Calculated properties

| Compound | Symmetry | Case | Theory | Remark | Result | measured |
|---|---|---|---|---|---|---|
| (101)-oriented tetragonal LiZn12 surface | #139 | - | DFT (r2SCAN) | on the LiZn4 side of (101), O next to Li and Zn, H to Zn | Ea(H2O* dissociation, r2SCAN) 0.54 eV; E_ads(dissociated H2O, adjacent fragments, r2SCAN) -1.44 eV; r2SCAN saddle-point energy for H2O dissociation -0.208 eV | - |
| trigonal Al72SbO72N23 | #156 | - | DFT (r2SCAN) | - | calculated band gap 2.5 eV | - |
| tetragonal TiTaSb | #139 | - | DFT (r2SCAN) | - | compression modulus 120 GPa | - |
| rhombohedral CrTi3V8O28 | #148 | - | hybrid DFT (HSE06) | - | calculated smallest direct gap 2.22 eV | - |
| ScSbS3 | P21/m | - | hybrid DFT (HSE06) | - | net magnetization 0.0 μB per atom | - |
| monoclinic lutetium tantalate | #13 | - | an optimally tuned hybrid (PBE-based, with a spin-orbit correction) | - | calculated difference between the minimum direct gap and the fundamental gap with the optimally tuned hybrid functional 0.13 eV | - |
| monoclinic CuNb4Te2Se6 | #12 | - | DFT (r2SCAN) | - | specific surface energy of the easiest face in its most favourable termination 0.04 J/m2; work function ϕ of the energetically favoured termination of the easiest-to-form crystal face 5.31 eV | - |
| hexagonal NaLaSn | #194 | - | DFT (r2SCAN) | - | formation energy E_f of the most favorable swap defect between two different elements 1.38 eV | - |
| Al8Si | I4/mmm | - | DFT (r2SCAN) | - | A({001})/A_total from the Wulff construction 2.4 % | - |
| Ba5Nb4O15 | P-3m1 | (0001) surface | DFT (r2SCAN) | - | valence band maximum below the vacuum level 5.1 eV | - |
| LaMg6Ga2 | P4/mmm | - | the RPA on formation and cohesion (on r2SCAN's orbitals) | - | ACFDT-RPA formation energy -0.26 eV atom⁻¹ | - |
| (11-20)-oriented CuPt-ordered GaAs0.5P0.5 surface | - | - | DFT (r2SCAN) | - | surface energy γ 0.8 J/m2 | - |
| orthorhombic Ta3Al | #63 | - | DFT (r2SCAN) | - | Wulff-shape surface energy Σγ_hkl A_hkl/ΣA_hkl 2.51 J/m2; fractional area of the dominant set of symmetry-equivalent faces on the Wulff polyhedron 30 %; flatness of the equilibrium crystal habit 1.01; equilibrium crystal shape (ECS) elongation 1.07; sphericity Ψ of the equilibrium particle shape 0.95; ΔEf (5 nm particle) 0.151 eV atom⁻¹ | - |
| AgNb2Se4 | P3m1 | - | r2SCAN+rVV10 | - | energy barrier for interlayer sliding 2.78 meV Å⁻²; sliding energy barrier (higher value if there are two interlayer gaps) 2.78 meV Å⁻² | - |
| (110)-oriented tetragonal Sr4Bi2O surface | #107 | - | band alignment in G0W0 (on r2SCAN's bands) | a learned potential puts a cut that couldn't be used 0.15 J/m² lower | G0W0 ionization potential 3.21 eV; electron affinity from one-shot GW 1.29 eV | - |
| BaIn2O4 | P21/c | - | hybrid DFT (HSE06) | - | calculated smallest direct gap 2.71 eV; calculated electronic band gap Eg with SOC included 2.71 eV | band gap 2.8 eV (monoclinic, powder, diffuse reflectance) |